We ran WC on beta-Ge₃N₄ (No. 176) and found that its lowest optical phonon at the zone centre (negative if imaginary) is 86.71 cm⁻¹.
We ran vdW-DF-cx on CrNb₄TaN₆ (No. 156) (+0.8% uniaxial deformation along [112̄0]) and found that its density of states within about 0.4 eV of the Fermi level is 0.300 states/eV per atom, its energy relative to the unstrained cell is 1.095 meV/atom and its uniaxial stress, positive in tension is 4.165 GPa.
In experiments on AlN (P63mc), the density is 3.24 g/cm³. When AlN (No. 187) is calculated with r²SCAN, the density is 3.853 g/cm³, the mean distance to the nearest neighbour is 2.072 Å, the lattice constant a is 2.820 Å, the lattice constant c is 2.564 Å and the shortest distance from Al to another atom is 2.072 Å.
When 1T-TiSe₂ (biaxially strained by +1.5% in the (0001) plane, cell otherwise fixed) is calculated with PBE+D3(BJ), the lowest optical phonon at the zone centre (negative if imaginary) is 139.1 cm⁻¹.
When ZrSnS4 (P-3m1) is calculated with HSE06, the calculated band gap is 1.6 eV.
When Hg₃S₂Se (No. 119) (in the Cd₃S₂Se lattice) is calculated with PBEsol, the bulk modulus is 65 GPa.
When InGa₂PBi₂ (No. 119) ((001)-plane biaxial strain: -3%) is calculated with PET-OMAD-S (machine-learned potential), the energy relative to the unstrained cell is 8.829 meV/atom and the mean in-plane stress, positive in tension is -1.625 GPa.
When a 2D form of MoSe₂ is calculated with HSE06@PBE, the calculated band gap is 2.0 eV.
We ran MACE-MPA-0 (machine-learned potential) on IrPtSi (No. 216) (remark: without LO-TO splitting) and found that its top optical phonon is 330 cm-1.
We ran PBE on CoIrRuTa (No. 47) (+2.4% uniaxial deformation along [010]) and found that its lattice constant a is 3.759 Å, its lattice constant b is 3.913 Å, its lattice constant c is 3.855 Å, its density is 15.62 g/cm³, its mean distance to the nearest neighbour is 2.692 Å and its shortest distance from Co to its first shell of neighbours is 2.692 Å.
When InBN₂ (No. 8) (+1% uniaxial deformation along [010]) is calculated with PBEsol (remark: doubtful: the gap is so narrow that the bands may be crossed or inverted), the calculated band gap is 0.1 eV.
In experiments on unstrained Sc2O3 (Ia-3), the highest zone-centre phonon is 669 cm⁻¹ (powder, Raman). When Sc2O3 (R-3c) (-3% uniaxial strain along [1-100]) is calculated with PBEsol (remark: without LO-TO splitting), the top optical phonon is 650 cm-1.
We ran PET-OMat-S (machine-learned potential) on Co₄AlLiSe₈ (No. 216) and found that its shear modulus (Hill average) is 26.30 GPa, its Young's modulus (Hill average) is 70.27 GPa, its elastic constant C11 is 95.07 GPa, its elastic constant C12 is 59.62 GPa, its elastic constant C44 is 34.26 GPa and its Poisson's ratio (Hill average) is 0.336.
When CaC2-type BaO₂ is calculated with PBE0@PBE, the calculated band gap is 4.7 eV.
When Cu₂Cd₂S₃Se (No. 8) is calculated with PBEsol, the volume is 21 Å³/atom.
We ran PBEsol on a 2D form of Pt₃SnS₂Se₆ (uniaxially strained by +0.8% along a shortest lattice vector) and found that its ionization energy is 5.5 eV.
In experiments on Si (P63/mmc), the band gap is 1.2 eV (4-layer polytype, optical transmission). We ran HSE06@PBE on lonsdaleite Si and found that its calculated band gap is 1.0 eV.
When Al₃Ga₂InAs₆ (No. 8) is calculated with PBE0@PBE, the calculated band gap is 2.3 eV.
In the lab, unstrained CuI (F-43m) shows a volume of 27.74 Å³/atom (diffraction). When γ-CuI (F-43m) (-1% biaxial strain in the (111) plane) is calculated with PBE, the volume is 28 Å³/atom.
When GaFe₃B (No. 221) (non-spin-polarized) is calculated with PBEsol (remark: doubtful), the density of states within about 0.4 eV of the Fermi level is 1.513 states/eV per atom.
When AuAg2CuIn12 (Pmm2) is calculated with PBEsol, the volume is 24 Å³/atom.
When AlInCdO₄ (No. 74) is calculated with HSE06@PBE, the calculated band gap is 2.8 eV.
When NiCu2Al (P2/m) (-0.5% biaxial strain in the (001) plane) is calculated with PBE, the calculated band gap is 0.0 eV.
When B₆N₅P (No. 155) is calculated with LDA (remark: doubtful: it includes the strain energy of another functional's geometry), the energy of formation is -1.1 eV/atom.